DFT results

DFT (PBEsol) gives Y$_2$Ag$_2$Se$_3$S (#8) (at 8 GPa) a volume of 21.1 Å³ per atom.

DFT (PBEsol) gives Pb4SnSe2Te3 (R3m) (-1.5% biaxial strain in the (0001) plane) a volume of 30.4 Å³ per atom.

DFT (PBEsol) gives AuSb (Fm-3m) a volume of 22.6 Å³ per atom.

DFT (PBEsol) gives NbRhSn (#216) a volume of 19.2 Å³ per atom. Experiment gives it a volume of 19.21 Å³/atom (diffraction).

DFT (PBEsol) predicts that MgAs$_2$ (#98) (at 1 GPa) has a volume of 23.1 Å³ per atom.

r2SCAN meta-GGA predicts that YScPt4Zn6 (Immm) has a volume of 16.6 Å³ per atom.

r²SCAN-L predicts that omega-elemental iron has a volume of 12.1 Å³ per atom. When Fe (Im-3m) is measured, the volume is 11.70 Å³/atom (8 K, diffraction).

r2SCAN meta-GGA predicts that Zr$_2$AuAl$_2$ (#127) has a volume of 18.8 Å³ per atom.

WC predicts that InAuNiSn (P3m1) has a volume of 19.3 Å³ per atom.

DFT (PBEsol) predicts that Ga$_3$Al$_2$PSb$_4$ (#160) has a volume of 27.1 Å³ per atom.

MACE-MPA-0 (machine-learned potential) gives Ge7Si3 (R3m) (+0.8% biaxial strain in the (11-20) plane) a volume of 22.6 Å³ per atom.

HSE06 hybrid DFT gives ScAl$_2$Si$_2$ (#164) a volume of 18.4 Å³ per atom.

PET-OMat-S (machine-learned potential) predicts that R-diniobium pentoxide has a volume of 14.7 Å³ per atom. In experiments on it, the volume is 14.64 Å³/atom (diffraction).

r2SCAN meta-GGA predicts that Nb$_4$Rh$_4$Sn$_3$Sb (#215) has a volume of 19.6 Å³ per atom.

r2SCAN meta-GGA predicts that MnAl (manganese aluminum) (#123) (remark: doubtful) has a volume of 13.9 Å³ per atom.

HSE06 hybrid DFT gives TiTaCr$_4$ (#216) (+2% biaxial strain in the (110) plane) a volume of 13.4 Å³ per atom.

HSE03 gives Co$_3$Ga$_2$Ge$_2$ (#71) a volume of 12.8 Å³ per atom.

vdW-DF gives Ga$_4$SiGe$_3$Te$_4$ (#8) a volume of 31.4 Å³ per atom.

DFT (PBEsol) gives Al$_3$PAs$_2$ (#119) (+1% biaxial strain in the (001) plane) a volume of 22.3 Å³ per atom.

r2SCAN meta-GGA gives NbSn2 (I4/mcm) a volume of 22.5 Å³ per atom. Experiment gives NbSn2 (Fddd) a volume of 22.12 Å³/atom (diffraction).

r2SCAN meta-GGA gives InGa$_3$N$_4$ (#25) a volume of 12.4 Å³ per atom.

PET-MAD-S 1.6 (machine-learned potential) gives CaZnSbH (#166) a volume of 20.8 Å³ per atom.

optB88-vdW predicts that TiHg (P4/nmm) has a volume of 18.7 Å³ per atom. Measurements on TiHg (P4/mmm) find a volume of 18.29 Å³/atom (diffraction).

r2SCAN meta-GGA predicts that CuV$_2$O$_6$ (copper(II) metavanadate) (#2) has a volume of 12.3 Å³ per atom.